DSH run on ScNbO4 in Cmmm, -0.8% uniaxial strain along [100] finished: calculated energy band gap = 4.36 eV [measured: unstrained ScNbO4 (monoclinic wolframite-type, P2/c): band gap 4.8 eV (powder, UV-vis diffuse reflectance)]
r2SCAN run on Ag6Co in R-3 finished: calculated energy band gap = 0.00 eV
LDA run on CrSBr in No. 59 (remark: doubtful: the gap is so narrow that the bands may be crossed or inverted) finished: calculated energy band gap = 0.10 eV [measured: optical gap 1.34 eV (295 K, exciton resonance from polarised reflectance)]
PBEsol+DMFT run on Ir4CoAl5 in No. 123, (001) biaxial strain, ε = -1.2% finished: calculated energy band gap = 0.00 eV
LDA run on Cs3KAg2Sb2 in Pm finished: calculated energy band gap = 0.99 eV
HSE06+D3(BJ) run on C6H2B2Cl2O4 in No. 2, at p = 1 GPa finished: calculated energy band gap = 4.36 eV
LDA run on C in Cmcm finished: calculated energy band gap = 2.91 eV [measured: C (diamond, Fd-3m): band gap 5.4 eV (0 K)]
PBEsol+SOC run on ScPd3B in No. 221 finished: calculated energy band gap = 0.00 eV